Simulation summary

Ni3 Ta1 [Pmmn], +1% [001] uniaxial strain by EAM (force field) => cell volume per atom 12 Å³/atom; vs experiment: unstrained Ni3 Ta1 (Pmmn): volume = 12.34 Å³/atom (diffraction)
TiO$_2$-II [Pbcn] by DFT-PBEsol => cell volume per atom 10 Å³/atom; vs experiment: TiO2 (P42/mnm): volume = 10.38 Å³/atom (diffraction)
Cd1 Mg1 O4 Zn2 [P1] by DFT-PBE => cell volume per atom 13 Å³/atom
Al2 As3 In1 [P3m1] by GFN1-xTB (tight binding) => cell volume per atom 23 Å³/atom
Al1 Ga3 In2 P6 [P3m1] by GFN1-xTB (tight binding) => cell volume per atom 23 Å³/atom
InScO3 [R3m] by MACE-MPA-0 (machine-learned potential) => cell volume per atom 14 Å³/atom
O5 Ta2 [Pmm2], -1% [100] uniaxial strain by MACE-MPA-0 (machine-learned potential) => cell volume per atom 13 Å³/atom; vs experiment: unstrained O5 Ta2 (Pmmm): volume = 12.73 Å³/atom (diffraction)
cubic perovskite PbHfO$_3$ by DFT-r2SCAN => cell volume per atom 14 Å³/atom; vs experiment: PbHfO3 (Pbam): volume = 14.12 Å³/atom (diffraction)
Ba1 O6 Sr1 Ti1 Zr1 [F$\bar{4}$3m] by rigid-ion Morse (force field) => cell volume per atom 13 Å³/atom
Co1 Ge3 O8 Rb1 [C2] by PBE+U => cell volume per atom 17 Å³/atom
C1 Ge1 Si2 [P$\bar{4}$m2] by rev-vdW-DF2 => cell volume per atom 15 Å³/atom
Pt2Ge [P63/mmc], at 5 GPa by DFT-PBE => cell volume per atom 16 Å³/atom
scheelite-type NaO$_4$I, at 3 GPa by DFT (LDA) => cell volume per atom 12 Å³/atom; vs experiment: NaO4I (I41/a) at ambient pressure: volume = 14.18 Å³/atom (diffraction)
In4Ga2P3As3 [Cm], +1.5% biaxial strain in the (001) plane by PET-OMat-S+D3(BJ) (machine-learned potential) => cell volume per atom 26 Å³/atom
NbW2CN2 [Cm], +1.5% biaxial strain in the (001) plane by rev-vdW-DF2 => cell volume per atom 11 Å³/atom
In2GaAs3 [Imm2] by DFT-PBEsol => cell volume per atom 26 Å³/atom
Ru5Ni [P-6m2] by DFT-PBEsol => cell volume per atom 13 Å³/atom
TiMo2Co2Si3 [Cmcm], at 2 GPa by PET-MAD-S 1.6 (machine-learned potential) => cell volume per atom 13 Å³/atom
Sn2SSe [P4/mmm] by PET-OMAD-S (machine-learned potential) => cell volume per atom 25 Å³/atom
C5 Si5 Sn1 Ta1 [P3m1] by DFT-PBEsol => cell volume per atom 13 Å³/atom
Hf2 K1 O6 Sc1 [Amm2] by MACE-MPA-0 (machine-learned potential) => cell volume per atom 14 Å³/atom
Mg1 O4 Zn3 [P3m1], biaxial ε$_∥$ = -1%, (0001) plane by DFT-PBE => cell volume per atom 12 Å³/atom
NiAs-type AlAs [P6$_3$/mmc] by DFT-r2SCAN => cell volume per atom 18 Å³/atom; vs experiment: AlAs (F-43m): volume = 22.67 Å³/atom (diffraction)
Ge1 Si7 [I$\bar{4}$2m] by Tersoff (force field) => cell volume per atom 20 Å³/atom
C5 Ge1 Si4 [R3m] by SevenNet-l3i5 (machine-learned potential) => cell volume per atom 11 Å³/atom
Cs2Rb2Co2O5 [C2/c] by PBE+U => cell volume per atom 22 Å³/atom
LaScO3 [P3m1], at 6 GPa by DFT-PBE => cell volume per atom 13 Å³/atom; vs experiment: LaScO3 (Pnma) at ambient pressure: volume = 13.31 Å³/atom (diffraction)
Ag3 Cu3 Sn2 [Pmm2], biaxial ε$_∥$ = +0.75%, (100) plane by DFT (LDA) => cell volume per atom 16 Å³/atom
La2O3 [P-3m1], +1.2% biaxial strain in the (10-10) plane by r2SCAN+D4 => cell volume per atom 16 Å³/atom; vs experiment: unstrained La2O3 (Ia-3): volume = 18.62 Å³/atom (diffraction)
O8 Ti3 Zr1 [P$\bar{4}$m2] by PET-MAD-S 1.6 (machine-learned potential) => cell volume per atom 10 Å³/atom
Fe1 Mn1 Ni3 Pd3 [Pmmm], at 4.5 GPa by DFT-PBEsol => cell volume per atom 12 Å³/atom
Mo3 Ta1 [R$\bar{3}$m] by DFT-PBE => cell volume per atom 16 Å³/atom